Simulation summary

tetragonal CdCu2Cl4 [P-42m, no. 111] was studied in GGA-PBEsol, where its minimum optical phonon frequency ω_min at the Γ point (imaginary modes negative) equals 41.76 1/cm.
ZrPtNiZn [I-4m2] was studied in MS-B86bl, where its E_form equals -0.64 eV/atom.
rhombohedral Al7As2Sb5 [R3m, no. 160] (+1% axial strain in the [11-20] direction) was studied in HSE06, where its mean atomic volume equals 27.6 Å³ per atom.
orthorhombic BAlAs2 [Pmm2, no. 25] (under biaxial strain of -3% in the (001) plane) was studied in HSE06, where its calculated smallest direct gap equals 0.773 eV, its total energy per atom referenced to zero strain equals 20.29 meV per atom and its ⟨σ_∥⟩ (tension positive) equals -6.287 GPa.
orthorhombic aluminium niobate [Cmmm, no. 65] was studied in RPA@r²SCAN, where its E_form equals -2.98 eV/atom.
cubic MoBaO3 (-2% axial strain in the [111] direction) was studied in HSE12s+SOC, where its minimum optical phonon frequency ω_min at the Γ point (imaginary modes negative) equals 145.4 1/cm.
Within LDA, rhombohedral AlGa2B2N5 [R3m, no. 160] is found to have a calculated smallest direct gap of 3.263 eV.
Within vdW-DF-cx, BaCaZnSn [F-43m] is found to have an E_form of -0.52 eV/atom.
orthorhombic Sn4AuPtMg2Ba4 [Imm2, no. 44] was studied in r²SCAN+SOC, where its mean atomic volume equals 33.2 Å³ per atom.
monoclinic Ga3In2Ge [Pm, no. 6] was studied in MACE-MPA-0 (machine-learned potential) (remark: doubtful), where its highest phonon frequency at q = 0 for the cell used in the calculation equals 126.2 1/cm.
tetragonal ordered Cs0.5Rb0.5CaAs [P4mm, no. 99] was studied in WC, where its harmonic average of the effective mass of holes over crystal directions equals 0.869 m0.
Within r²SCAN, antiperovskite Co3MgC [Pm-3m] (remark: doubtful: the cell isn't fully relaxed) is found to have a net magnetic moment μ of 0.76 μ_B/atom.
Within r²SCAN+SOC, MnTe [I-4m2] is found to have a net magnetic moment μ of 0.00 μ_B/atom.
Within r²SCAN, trigonal RaP2O6 [P-31m, no. 162] is found to have an electron effective mass of 0.51 m0.
Within HISS, monoclinic ordered La2GaSi1.5Ge1.5 [C2, no. 5] is found to have a calculated energy gap of 0.00 eV.
Within r²SCAN, cubic mercuric telluride [F-43m, no. 216] (under biaxial strain of -3% in the (001) plane) is found to have a total energy per atom referenced to zero strain of 7.771 meV per atom and a ⟨σ_∥⟩ (tension positive) of -1.208 GPa.
rhombohedral AuBa2O2Br [R-3m, no. 166] was studied in HSE06+BSE, where its lowest direct exciton binding energy equals 0.959 eV and its lowest bright exciton energy equals 2.637 eV.
BaCaAgAu2 [I-4m2] was studied in GGA-PBEsol, where its mean density of states in a window of roughly ±0.2 eV centred on E_F equals 0.466 states/eV per atom, its ħω_p (directional average) equals 4.099 eV, its unscreened plasma energy in the basal plane equals 3.569 eV, its Drude plasma energy ħω_p along the c axis equals 4.992 eV, its product of resistivity and electron mean free path, averaged over directions equals 19.85 10⁻¹⁶ Ω m² and its ab-plane ρ × λ equals 25.36 10⁻¹⁶ Ω m².
Within GGA-PBEsol, Cu2Al2Te3Se [C2] is found to have a bulk modulus of 61 GPa.
Experiment gives PtCr3 (Pm-3n) a volume of 13.08 Å³/atom (diffraction). A15 PtCr3 was studied in optB86b-vdW, where its mean atomic volume equals 12.5 Å³ per atom.
Within GFN1-xTB (tight binding), rhombohedral In6NP4As [R3, no. 146] (under biaxial strain of +2% in the (0001) plane) is found to have a total energy per atom referenced to zero strain of 7.026 meV per atom and a ⟨σ_∥⟩ (tension positive) of 2.220 GPa.
NiTe [R-3m] (+2% uniaxial strain along [1-100]) was studied in r²SCAN+D3(BJ) (remark: doubtful), where its c lattice constant equals 19.75 Å.
Within r²SCAN+D3(BJ), orthorhombic WSc2N4 [Fddd, no. 70] is found to have a harmonic average of the effective mass of holes over crystal directions of 0.937 m0.
Within MACE-MPA-0 (machine-learned potential), orthorhombic PbLi2 [Cmcm, no. 63] is found to have a Hill-averaged shear modulus G_H of 15.64 GPa, a Young's modulus (Voigt–Reuss–Hill average) of 38.95 GPa, a Poisson's ratio (Hill) of 0.245, a polycrystalline longitudinal sound velocity of 2.809 km s⁻¹, a v_t (polycrystal) of 1.633 km s⁻¹ and a Debye temperature (elastic) of 195.9 K.
Within r²SCAN, cubic ZrSr6O8 [Fm-3m, no. 225] is found to have a calculated smallest direct gap of 4.351 eV.
Cd2Si2PSbAs2 [C2] was studied in GGA-PBEsol, where its electron effective mass equals 0.08 m0.
Within GGA-PBEsol, MoGeSi [P-62m] (remark: doubtful: the cell is unstable against strain in DFT) is found to have an elastic stiffness coefficient c11 of 175.9 GPa, an elastic stiffness coefficient c12 of 224.1 GPa, an elastic stiffness coefficient c13 of 103.0 GPa, an elastic stiffness coefficient c33 of 242.1 GPa and an elastic stiffness coefficient c44 of -368.9 GPa.
rhombohedral ordered Na0.8K0.2H [R-3m, no. 166] was studied in PET-OMAD-S (machine-learned potential), where its E_form equals -0.19 eV/atom.
Within HSE12s, tetragonal ordered Mg0.75Zn0.25Pt [I4/mmm, no. 139] is found to have a mean density of states in a window of roughly ±0.2 eV centred on E_F of 0.181 states/eV per atom.
As measured, unstrained AlCu2Ti (Fm-3m) has a volume of 13.66 Å³/atom (diffraction). cubic AlCu2Ti [Fm-3m, no. 225] (-1.5% axial strain in the [110] direction) was studied in EAM (force field), where its mean atomic volume equals 14.7 Å³ per atom.
tetragonal AlAg2Gd3 [P4/mmm, no. 123] was studied in HSE06, where its mean atomic volume equals 24.8 Å³ per atom.
Within r²SCAN, CsScS2 [P-3m1] is found to have a theoretical density of 3.827 g/cm^3, an average distance from each atom to its closest neighbor of 2.843 Å, an a-axis length of 3.868 Å, a c lattice constant of 8.103 Å and a mean bond length between the Cs site and its 6 nearest neighbours of 3.469 Å.